DFT results

formula, symmetry, measured, theory, K_0 [GPa]
BiLa₃O₆, No. 148, -, r²SCAN, 120
InRh₂La, No. 123, -, r²SCAN, 120
SnRuMg, No. 107, -, r²SCAN, 116
YAgS₂O₈, No. 11, -, r²SCAN, 47
Ti₄Cr₂O₁₁, No. 2, -, r²SCAN+U, 202
BiHgN, C2/m, -, r²SCAN+rVV10, 16
filled skutterudite Ru₄SrAs₁₂, -, -, r²SCAN, 132
MgScSb, No. 129, -, r²SCAN, 56
YBaON, No. 29, -, r²SCAN, 72
La14ZnIn, P4/mmm, -, r²SCAN, 27
HP-Bi₂O₃, -, bulk modulus = 32.8 GPa (equation of state from high-pressure diffraction), r²SCAN, 42
ZnMgTe₂, No. 31, -, r²SCAN+rVV10, 44
Y3Ru, Cmcm, -, r²SCAN, 54
Zr2InAl, P4/mmm, -, r²SCAN, 104
Au₃SrBa, No. 63, -, r²SCAN, 47
FeNi3, Cmmm, -, r²SCAN, 208
Eu₂SiS₄, No. 11, -, r²SCAN, 40
Ni₅CoAs, No. 123, -, r²SCAN, 190
SrCu2(BO3)2, I-42m, -, r²SCAN, 79
Nb2Rh2InBi, I-42d, -, r²SCAN, 157
Ag₃Mg, No. 194, -, r²SCAN, 88
InZnF₅, No. 15, -, r²SCAN, 100
ZnLa₂Sb₄, No. 115, -, r²SCAN+rVV10, 63
CaLaN4, C2, -, r²SCAN, 84
CaZr4Se8, R-3m, -, r²SCAN+rVV10, 43
AlGaCuNb, No. 47, -, r²SCAN, 151
Ti₄N₃, No. 12, -, r²SCAN, 238
W(PO4)F, C2/c, -, r²SCAN+U, 63
Cd2SiAs4, Pnma, -, r²SCAN, 52
Sc4Au3Ge, R-3m, -, r²SCAN, 104
CuNiLaGe₂, No. 129, -, r²SCAN, 112
Ba2Ag3Al5, Ibam, -, r²SCAN, 56